First-principles data

## MgO [Fm-3m]
PBE+D3 results
longitudinal acoustic velocity (vL): 9.61 km/s
shear wave velocity: 6.00 km/s
Debye temperature (ΘD): 933 K
experiment: longitudinal speed of sound 9.7 km/s (periclase, 298 K, isotropic aggregate (VRH)), transverse speed of sound 6.039 km/s (rock salt, 293 K, Hill average of single-crystal constants, resonance), Debye temperature 950 K (calorimetric, from low-temperature heat capacity)

## YbCl2 [#61]
revTPSS results
V/N: 25 A^3/atom
experiment: volume 25.61 Å³/atom (diffraction)

## BaPd(IO3)4 [#1]
optB86b-vdW results
V/N: 16 A^3/atom
experiment: volume 16.60 Å³/atom (293 K, diffraction)

## CoF2 [#136]
rVV10 results
remark: in its own antiferromagnetic order
magnetization M: 0.0 μ_B/atom

## B2 YRh [Pm-3m]
HSEsol results
unit cell dimension a: 3.377 Å
experiment: a = 3.409 Å

## cubic Laves phase LaIr2
BEEF-vdW results
unit cell dimension a: 7.769 Å
experiment: a = 7.688 Å (C15 Cu2Mg type)

## SbAs [#160]
PBE+D3 results
E_form: 0.0 eV per atom

## Ti2Ga [#194]
LAK results
magnetization M: 0.2 μ_B/atom